Simulation summary

formula; space group; system; theory; remark; result; lab value
trigonal Cd2AsBr(11-20) surface; P3m1, No. 156; 8.9 Å thick film; DFT-PBEsol; -; IP 5.18 eV; -
monoclinic Al6P3As2Sb; C2, No. 5; neutral P vacancy (site 2 of 2), 36 atoms/cell; revPBE+D3(BJ); -; "net spin magnetic moment per cell 0.913 μB; largest on-site spin moment 0.252 μB"; -
monoclinic Ni2Al5; C2/m, No. 12; -; EAM (force field); "doubtful: it relaxed to a cell whose proportions differ from the given one's by over 8%; without LO-TO splitting"; highest phonon wavenumber at q = 0 (without LO–TO splitting) 382 cm^-1; -
trigonal PdTe2(10-10) surface; P-3m1, No. 164; 7.1 Å thick film; DFT-PBEsol; doubtful: it includes the strain energy of another functional's geometry; surface energy σ 0.48 J m⁻²; -
monoclinic Cd4S2TeSe; Pm, No. 6; -; DFT (LDA); -; atomic volume 27.2 Å³/atom; -
Ca2AuN; Cmcm; -; PET-OMat-S (machine-learned potential); -; atomic volume 20.2 Å³/atom; volume 19.89 Å³/atom (diffraction)
rock-salt BaS; Fm-3m; Br substituting for S, 1 in 16; DFT-PBE; doubtful; "net spin magnetic moment per cell 0.000 μB; largest on-site spin moment 0.000 μB"; -
trigonal Ta2VC3; P-3m1, No. 164; -; PET-OMat-S (machine-learned potential); -; E_form -0.56 eV per atom; -